With r2SCAN+rVV10, we obtain for Sc2SnC (P63/mmc) a cell volume per atom of 18 Å³ per atom.
Calculations on D019 Fe3Ga (P63/mmc) with r2SCAN yield a cell volume per atom of 12 Å³ per atom. Measurements on Fe3Ga (Pm-3m) find a volume of 12.67 Å³/atom (diffraction).
With r2SCAN, we obtain for YPd$_4$Au$_3$ (Pmma) a cell volume per atom of 17 Å³ per atom.
Calculations on Ba$_2$TeF$_2$ (I4/mmm) with r2SCAN yield a cell volume per atom of 27 Å³ per atom.
Calculations on Cs$_2$TcCl$_6$ (Fm$\bar{3}$m) with r2SCAN yield a cell volume per atom of 31 Å³ per atom.
With r2SCAN, we obtain for beta-Al$_2$TiO$_5$ (Cmcm) a cell volume per atom of 10 Å³ per atom.
Calculations on Ba$_2$La$_2$Co$_4$O$_{11}$ (Pmmm) with r2SCAN+U yield a cell volume per atom of 13 Å³ per atom.
Calculations on Gd$_2$IrHg (Fm$\bar{3}$m) with r2SCAN+rVV10 yield a cell volume per atom of 23 Å³ per atom.
Calculations on CePtSb (F-43m) with r2SCAN yield a cell volume per atom of 26 Å³ per atom.
Calculations on Ga2AlN3 (Cmc21) with r2SCAN yield a cell volume per atom of 11 Å³ per atom.
Calculations on CdGaSbS (R3m) with r2SCAN yield a cell volume per atom of 27 Å³ per atom.
With r2SCAN, we obtain for TlLa3O6 (Cmc21) a cell volume per atom of 17 Å³ per atom.